Simulation summary

Calculations on YInN2 (space group No. 129) ((001) biaxial strain, ε = -0.75%) with DFT-PBE yield an a of 3.418 Å, a unit-cell parameter c of 9.475 Å, a mass per unit volume of 6.954 g/cm³, a mean distance to the closest neighbouring atom of 2.322 Å, a shortest N nearest-neighbour distance of 2.258 Å and a maximum first-shell bond length around nitrogen of 2.444 Å.

Calculations on a 2D sheet of SnGeSb4Te8 with DFT-PBEsol yield an a of 4.243 Å, a lattice parameter b of 7.374 Å, a mean distance to the closest neighbouring atom of 2.978 Å and a distance between the outermost atomic planes of 10.89 Å.

Calculations on Co (space group Im-3m) with optB86b-vdW yield an electronic DOS in a window of about ±0.2 eV centered on the Fermi energy of 1.521 states/eV per atom, a Fermi velocity averaged over the Fermi surface of 3.097 10⁵ m/s, a DOS spin polarization near EF of -81.19 % and a highest spin moment of any atom of 1.693 Bohr magnetons. Experimentally, Co (Im-3m) has an ordered moment of 1.7 μB (film, for Co).

Calculations on Mg2PI (space group No. 160) with PBE+D3(BJ) yield a G_VRH of 10.55 GPa, a Hill-averaged Young's modulus of 28.21 GPa, a C11 of 65.33 GPa, a C12 of 35.62 GPa and a C13 of 10.64 GPa.